First-principles data

## Ta8C5 (space group R-3m)
r²SCAN results
density of states within about 0.4 eV of the Fermi level: 0.412 states/eV per atom

## PtCoSi4 (space group R-3m), pressure: 16 GPa
PBEsol results
density of states within about 0.4 eV of the Fermi level: 0.195 states/eV per atom

## Co (space group Fm-3m), spins ferromagnetic
PW91 results
density of states within about 0.4 eV of the Fermi level: 1.208 states/eV per atom
spin polarisation near the Fermi level: -63.30 %
largest spin moment on one atom: 1.617 μB
experimental value: Co (cubic close-packed (fcc), nanocrystalline, Fm-3m): ordered moment 1.8 μB (film, 21.6 nm, for Co, 300 K, SQUID magnetometry)

## TaMn2 (space group P63/mmc)
PBE results
density of states within about 0.4 eV of the Fermi level: 1.314 states/eV per atom
spin polarisation near the Fermi level: 1.65 %
largest spin moment on one atom: 0.762 μB

## Sn2Ge3Si3 (space group Cm), -2.4% strain applied along the [100] axis
LDA results
density of states within about 0.4 eV of the Fermi level: 0.061 states/eV per atom

## SnPbGeSi (space group Pmm2), (001) in-plane biaxial strain of +1.5%
PW91 results
density of states within about 0.4 eV of the Fermi level: 0.101 states/eV per atom

## L11 PtPd
PBEsol results
remark: doubtful
density of states within about 0.4 eV of the Fermi level: 1.599 states/eV per atom

## Hf4S2Se3Te3 (space group P3m1)
LDA results
remark: doubtful
density of states within about 0.4 eV of the Fermi level: 0.181 states/eV per atom

## Zr2Sn3Se10 (space group C2/m), (100) in-plane biaxial strain of +2%
LDA results
remark: doubtful
density of states within about 0.4 eV of the Fermi level: 0.280 states/eV per atom

## RuCoNi2Si8 (space group Cm), uniaxial [100] strain of +3%, laterally clamped
r²SCAN results
density of states within about 0.4 eV of the Fermi level: 0.271 states/eV per atom

## ScBAs2 (space group Cm), +1.5% biaxial strain in the (001) plane
PBE results
density of states within about 0.4 eV of the Fermi level: 0.255 states/eV per atom

## NbMo2ReS8 (space group P-6m2), +1.6% biaxial strain in the (0001) plane, other dimensions held
PBE+D3(BJ) results
density of states within about 0.4 eV of the Fermi level: 0.379 states/eV per atom
spin polarisation near the Fermi level: 8.70 %
energy relative to the unstrained cell: 5.777 meV/atom
mean in-plane stress, positive in tension: 3.630 GPa

## GeSe (space group P63/mmc)
LDA results
density of states within about 0.4 eV of the Fermi level: 0.166 states/eV per atom

## LiNbO2 (space group P-6m2)
PBE results
remark: doubtful
density of states within about 0.4 eV of the Fermi level: 0.469 states/eV per atom

## TaMo3N2 (space group C2/m)
LDA results
density of states within about 0.4 eV of the Fermi level: 0.508 states/eV per atom

## ZnCuRh4O8 (space group F-43m), (111) in-plane biaxial strain of -3.6%
PBE results
density of states within about 0.4 eV of the Fermi level: 0.393 states/eV per atom
energy relative to the unstrained cell: 21.43 meV/atom

## Ge9Sn2Si (space group Cm), +1.5% uniaxial strain along [001]
r²SCAN results
density of states within about 0.4 eV of the Fermi level: 0.030 states/eV per atom
energy relative to the unstrained cell: 2.000 meV/atom
uniaxial stress, positive in tension: 1.751 GPa

## Co3NiSi8 (space group R-3m), (0001) in-plane biaxial strain of -2%
r²SCAN results
density of states within about 0.4 eV of the Fermi level: 0.241 states/eV per atom

## alpha-Ta5Si3 (space group I4/mcm)
PBEsol results
density of states within about 0.4 eV of the Fermi level: 0.374 states/eV per atom

## Ni7Al2Sn2 (space group P-6m2)
PBEsol results
density of states within about 0.4 eV of the Fermi level: 0.557 states/eV per atom

## Si6O (space group P-31c), on the lattice of Ge6O
PBEsol results
density of states within about 0.4 eV of the Fermi level: 0.442 states/eV per atom

## Ge2Sc2Te5 (space group P-3m1), P-3m1-ordered, unlike-pair fraction 0%
rev-vdW-DF2 results
density of states within about 0.4 eV of the Fermi level: 0.531 states/eV per atom
energy relative to the P-3m1 order with 29% unlike pairs: 71.04 meV/atom

## Hf6CN5 (space group C2/m), +0.8% strain applied along the [100] axis
PBEsol results
density of states within about 0.4 eV of the Fermi level: 0.254 states/eV per atom

## V2WMoS8 (space group Pmm2)
LDA results
remark: doubtful
density of states within about 0.4 eV of the Fermi level: 0.461 states/eV per atom